According to HSEsol, ordered Ga0.25Al0.75N (P3m1, no. 156) (at p = 10 GPa) has a calculated smallest direct gap of 5.034 eV. As measured, Ga0.25Al0.75N (alloy, wurtzite, P63mc) has a band gap of 5.25 eV (film, 300 K, deep-UV photoluminescence).
According to DFT-PBEsol, Al4AsSb3 (P-4m2) (-2% uniaxial strain along [100]) has a calculated smallest direct gap of 0.700 eV.
According to r2SCANh, Cs4CuKO2Te (P4/mmm, no. 123) has a calculated smallest direct gap of 1.768 eV.
According to r2SCAN0, Ge2HfO8Pb (Cmmm, no. 65) has a calculated smallest direct gap of 3.603 eV.
At the HSE06+D3(BJ) level, Pt2Se5TeTi (Cm, no. 8) (at the lattice parameters of ZrPt2Se5Te) shows a calculated smallest direct gap of 0.501 eV.
According to revM06, Ba3SSe2 (Immm, no. 71) has a calculated smallest direct gap of 4.480 eV.
At the hybrid DFT (HSE06) level, ordered Hf0.75Zr0.25O2 (P2/m, no. 10) shows a calculated smallest direct gap of 5.467 eV.
According to DFT-PBEsol, Br3Cl3Rb2Te (Cm, no. 8) has a calculated smallest direct gap of 2.443 eV.
According to HSE06+D3(BJ), H2InF5 (P1) has a calculated smallest direct gap of 7.125 eV.
At the DFT-PBEsol level, caesium silver antimony chloride double perovskite shows a calculated smallest direct gap of 2.260 eV.
At the DFT (LDA) level, O6ScSr2Ta (R-3, no. 148) shows a calculated smallest direct gap of 3.490 eV.
According to OFR2, K2La2SSe3 (P3m1, no. 156) has a calculated smallest direct gap of 2.694 eV.